DFT results

Fe<sub>6</sub>Lu<sub>3</sub>Ni<sub>2</sub>Tl (P6<sub>3</sub>/mmc, no. 194) by DFT-PBE -> lattice constant a 5.015 Å, lattice constant c 17.33 Å
AlAs<sub>3</sub>Ga<sub>2</sub> (Imm2, no. 44), (001) in-plane biaxial strain of +1% by DFT-PBEsol -> lattice constant a 4.053 Å, lattice constant b 12.15 Å, lattice constant c 5.607 Å, density 4.706 g/cm³, mean distance to the nearest neighbour 2.461 Å, shortest distance from Al to its first shell of neighbours 2.463 Å
MgGeO2 (P4mm), at 3 GPa by rev-vdW-DF2 -> lattice constant a 3.793 Å, lattice constant c 10.90 Å, density 4.095 g/cm³, mean distance to the nearest neighbour 2.019 Å, shortest distance from O to its first shell of neighbours 1.927 Å, longest distance from O to its first shell of neighbours 2.149 Å
Al2CS (R3m) by DFT-PBE -> lattice constant a 3.460 Å, lattice constant c 18.23 Å, density 2.584 g/cm³, mean distance to the nearest neighbour 2.047 Å, shortest distance from S to its first shell of neighbours 2.324 Å, longest distance from S to its first shell of neighbours 2.613 Å
MoO<sub>6</sub>W (Cmm2, no. 35) by DFT (r2SCAN) -> lattice constant a 10.72 Å, lattice constant b 10.74 Å, lattice constant c 3.912 Å, density 5.540 g/cm³, mean distance to the nearest neighbour 1.774 Å, shortest distance from Mo to its first shell of neighbours 1.726 Å
Pb2GeSe3 (P-3m1) by DFT-PBEsol -> lattice constant a 4.172 Å, lattice constant c 10.34 Å, density 7.711 g/cm³, mean distance to the nearest neighbour 2.929 Å, shortest distance from Pb to its first shell of neighbours 3.027 Å, longest distance from Pb to its first shell of neighbours 3.037 Å
La<sub>3</sub>O<sub>8</sub>Re (Cmcm, no. 63), +0.5% axial strain in the [100] direction by DFT-PBEsol -> lattice constant a 8.670 Å, lattice constant b 12.29 Å, lattice constant c 6.204 Å, density 7.345 g/cm³, mean distance to the nearest neighbour 2.076 Å, shortest distance from Re to its first shell of neighbours 1.842 Å
Pb<sub>6</sub>S<sub>3</sub>Se<sub>2</sub>Te (P2/m, no. 10), -2% axial strain in the [100] direction by DFT-PBEsol -> lattice constant a 7.277 Å, lattice constant b 4.309 Å, lattice constant c 10.60 Å, density 8.120 g/cm³, mean distance to the nearest neighbour 2.997 Å, shortest distance from S to its first shell of neighbours 2.992 Å
Ru5GeSi2 (P2/m) by DFT-PBE -> lattice constant a 5.318 Å, lattice constant b 4.072 Å, lattice constant c 9.927 Å, density 9.798 g/cm³, mean distance to the nearest neighbour 2.455 Å, β of the conventional cell 90.02 °
Ruddlesden-Popper O<sub>4</sub>Sr<sub>2</sub>Ti by DFT-PBE -> lattice constant a 3.924 Å, lattice constant c 12.68 Å, density 4.883 g/cm³, mean distance to the nearest neighbour 2.126 Å, shortest distance from Ti to its first shell of neighbours 1.962 Å, longest distance from Ti to its first shell of neighbours 2.004 Å [experiment: a = 3.89, c = 12.609 Å (tetragonal Ruddlesden-Popper n=1, ceramic, powder XRD), density 4.7 g/cm³]
Y2Al5BN8 (P3m1), at 9 GPa by DFT-PBE -> lattice constant a 3.179 Å, lattice constant c 20.58 Å, density 4.016 g/cm³, mean distance to the nearest neighbour 1.859 Å, shortest distance from Y to its first shell of neighbours 2.092 Å, longest distance from Y to its first shell of neighbours 2.300 Å
Bi<sub>2</sub>ClLuO<sub>4</sub> (P4/mmm, no. 123), (001) in-plane biaxial strain of -0.5% by DFT-PBE -> lattice constant a 3.836 Å, lattice constant c 9.069 Å, density 8.617 g/cm³, mean distance to the nearest neighbour 2.395 Å, shortest distance from Lu to its first shell of neighbours 2.340 Å, longest distance from Lu to its first shell of neighbours 2.340 Å [experiment: unstrained Bi2ClLuO4 (P4/mmm): a = 3.823, c = 8.856 Å (powder X-ray diffraction)]
cubic perovskite KNbO<sub>3</sub> by DFT-PBEsol -> lattice constant a 3.986 Å, density 4.719 g/cm³, mean distance to the nearest neighbour 2.158 Å, shortest distance from Nb to its first shell of neighbours 1.993 Å, longest distance from Nb to its first shell of neighbours 1.993 Å [experiment: a = 4.007 Å (cubic perovskite), density 4.634 g/cm³ (cubic perovskite, calculated from crystal structure)]
B<sub>2</sub>BaNi<sub>2</sub>O<sub>6</sub> (I4/mcm, no. 140) by PBE+U -> lattice constant a 9.235 Å, lattice constant c 7.283 Å
Ca2Si2AsP2Br3 (Cm) by DFT-PBEsol -> lattice constant a 18.09 Å, lattice constant b 4.029 Å, lattice constant c 7.087 Å, density 3.317 g/cm³, mean distance to the nearest neighbour 2.484 Å, β of the conventional cell 96.22 °
CdSeTe<sub>5</sub>Zn<sub>5</sub> (P3m1, no. 156), (11-20) in-plane biaxial strain of +2.4% by DFT-PBEsol -> lattice constant a 4.332 Å, lattice constant c 21.71 Å, density 5.560 g/cm³, mean distance to the nearest neighbour 2.621 Å, shortest distance from Cd to its first shell of neighbours 2.768 Å, longest distance from Cd to its first shell of neighbours 2.831 Å
ZrO2 (P42/nmc), -2% uniaxial strain along [110] by DFT-PBEsol -> lattice constant a 3.561 Å, lattice constant c 5.197 Å, density 6.213 g/cm³, mean distance to the nearest neighbour 2.069 Å, shortest distance from O to its first shell of neighbours 2.069 Å, longest distance from O to its first shell of neighbours 2.069 Å [experiment: unstrained ZrO2 (tetragonal, P42/nmc): a = 5.11 Å (face-centred fluorite-type cell), density 6.1 g/cm³ (theoretical density)]
O<sub>3</sub>Sb<sub>2</sub> (Pccn, no. 56) by DFT-PBEsol (remark: doubtful) -> lattice constant a 4.908 Å, lattice constant b 12.32 Å [experiment: a = 4.911, b = 12.464, c = 5.412 Å (diffraction, on the paper's own axes)]
InGa2AlO6 (R3), +3% biaxial strain in the (0001) plane by DFT-PBE -> lattice constant a 5.297 Å, lattice constant c 13.38 Å, density 5.780 g/cm³, mean distance to the nearest neighbour 1.986 Å, shortest distance from Ga to its first shell of neighbours 1.981 Å, longest distance from Ga to its first shell of neighbours 2.172 Å
GeO<sub>8</sub>SiZr<sub>2</sub> (I-4, no. 82) by DFT-PBEsol -> lattice constant a 4.803 Å, lattice constant c 10.51 Å, density 5.634 g/cm³, mean distance to the nearest neighbour 1.789 Å
Be2RuPt (P4/mmm), at 2 GPa by DFT-PBEsol -> lattice constant a 2.765 Å, lattice constant c 5.603 Å, density 12.18 g/cm³, mean distance to the nearest neighbour 2.391 Å
ISbW (P-6m2, no. 187) by rev-vdW-DF2 -> lattice constant a 3.372 Å, lattice constant c 14.73 Å, density 9.898 g/cm³, mean distance to the nearest neighbour 2.808 Å, shortest distance from W to its first shell of neighbours 2.794 Å, longest distance from W to its first shell of neighbours 2.822 Å
FeNa<sub>4</sub>O<sub>3</sub> (Cc, no. 9) by DFT (r2SCAN) -> lattice constant a 10.84 Å, lattice constant b 5.757 Å, lattice constant c 8.189 Å, density 2.785 g/cm³, mean distance to the nearest neighbour 2.073 Å, β of the conventional cell 114.0 ° [experiment: a = 10.967, b = 5.82, c = 8.224 Å (diffraction, on the paper's own axes), density 2.75 g/cm³ (single crystal)]
InN<sub>4</sub>ScY<sub>2</sub> (Pmmm, no. 47) by DFT-PBE -> lattice constant a 3.390 Å, lattice constant b 4.755 Å, lattice constant c 6.759 Å, density 6.000 g/cm³, mean distance to the nearest neighbour 2.356 Å, shortest distance from In to its first shell of neighbours 2.377 Å